{"formula": "TiGeSi2O8", "sg": "Immm", "case": "biaxial ε_∥ = -1.6%, (001) plane", "xc": "r2SCAN+D3(BJ)", "theoretical electronic band gap [eV]": 2.19}
{"formula": "hafnium diselenide", "sg": "R-3m", "case": "biaxial ε_∥ = +1.5%, (0001) plane", "xc": "r2SCAN+D3(BJ)", "theoretical minimum direct band gap [eV]": 1.784, "experiment": "unstrained HfSe2 (1T, P-3m1): smallest direct gap 2.02 eV (reflectivity)"}
{"formula": "ZnNiCu", "sg": "Imma", "case": "at the lattice parameters of MgNiCu", "xc": "HSE", "theoretical electronic band gap [eV]": 0.00}
{"formula": "Ag2ZnF4", "sg": "I-4", "xc": "GGA-PBEsol", "remark": "without LO-TO splitting", "highest Γ-point phonon frequency [cm⁻¹]": 473}
{"formula": "ScMoN3", "sg": "Ama2", "case": "at the lattice parameters of YMoN3", "xc": "HSEsol", "theoretical minimum direct band gap [eV]": 1.474}
{"formula": "ordered Mg0.25Cd0.75S0.5Se0.5", "sg": "R3m", "case": "biaxial ε_∥ = -2%, (0001) plane", "xc": "r²SCAN", "remark": "without LO-TO splitting", "highest Γ-point phonon frequency [cm⁻¹]": 319}
{"formula": "MgTaCu2", "sg": "Fm-3m", "xc": "r²SCAN", "ΔH_f [eV per atom]": 0.13}
{"formula": "Al4BAs3Bi2", "sg": "R3m", "xc": "PET-OMat-S (machine-learned potential)", "bulk modulus B [GPa]": 54}
{"formula": "Ba3As2Sb", "sg": "P-62m", "xc": "r2SCAN+D3(BJ)", "directionally averaged hole effective mass (harmonic mean) [m_0]": 0.684}
{"formula": "SrLa2SnO6", "sg": "R-3", "xc": "HSE", "theoretical minimum direct band gap [eV]": 5.849}
{"formula": "RbMgRhH6", "sg": "F-43m", "xc": "mBEEF", "theoretical minimum direct band gap [eV]": 3.876}
{"formula": "ordered Cs2Mo0.5W0.5O2S2", "sg": "C2", "xc": "HSE", "average nearest-neighbor distance around Mo (CN = 2) [Å]": 1.732, "average nearest-neighbor distance around W (CN = 2) [Å]": 1.750}
{"formula": "211 MAX phase vanadium aluminum carbide", "case": "biaxial ε_∥ = -1.5%, (10-10) plane", "xc": "r2SCAN+D3(BJ)-ATM", "average volume per atom [Å^3/atom]": 11.5}
{"formula": "MgZnPbSnS4", "sg": "P2/m", "case": "-1.2% [010] uniaxial strain", "xc": "SCAN0", "theoretical electronic band gap [eV]": 1.15}
{"formula": "Na2InRhCl6", "sg": "R3", "case": "at the lattice parameters of Na2LiRhCl6", "xc": "DD-r2SCANH", "highest spin magnetic moment among all atomic sites [Bohr magnetons]": 1.730}
{"formula": "ordered W0.25Mo0.75Se2", "sg": "P-6m2", "case": "-0.75% [11-20] uniaxial strain", "xc": "rVV10", "E_strained − E_unstrained [meV/atom]": 0.586, "stress along the uniaxial loading direction (positive for tension) [GPa]": -1.184}
{"formula": "Hf2Ti2CN", "sg": "Cmmm", "xc": "r²SCAN", "average volume per atom [Å^3/atom]": 14.2}
{"formula": "Ba2CaAl2As4", "sg": "C2/m", "xc": "r2SCAN+D3(BJ)-ATM", "ΔH_f [eV per atom]": -1.17}
{"formula": "hexagonal zinc telluride", "sg": "P63mc", "case": "uniaxial ε_[11-20] = +1.5%, ε_⊥ = 0", "xc": "r²SCAN", "avg. NN distance r_NN [Å]": 2.655, "shortest Zn–X distance (X in the first shell) [Å]": 2.655, "longest Zn bond length in the first coordination shell [Å]": 2.664}
{"formula": "PtAg3", "sg": "Pm-3m", "case": "+1% [001] uniaxial strain", "xc": "HSE", "electronic DOS in a window of about ±0.2 eV centered on the Fermi energy [states/eV per atom]": 0.254, "mean Fermi speed [10⁵ m/s]": 11.03, "E_strained − E_unstrained [meV/atom]": 0.213, "stress along the uniaxial loading direction (positive for tension) [GPa]": 0.570}
{"formula": "HgCN2", "sg": "P21/c", "case": "+3% biaxial strain in the (010) plane, other dimensions held", "xc": "CAM-B3LYP", "theoretical minimum direct band gap [eV]": 6.470}
{"formula": "TaNb2V2Mo", "sg": "Cmmm", "xc": "HSE", "electronic DOS in a window of about ±0.2 eV centered on the Fermi energy [states/eV per atom]": 0.920}
{"formula": "In4GaAsBi4", "sg": "Imm2", "xc": "LDA", "ΔH_f [eV per atom]": -0.01}
{"formula": "In2Al4P3As3", "sg": "P3m1", "xc": "r²SCAN", "remark": "without LO-TO splitting", "highest Γ-point phonon frequency [cm⁻¹]": 459}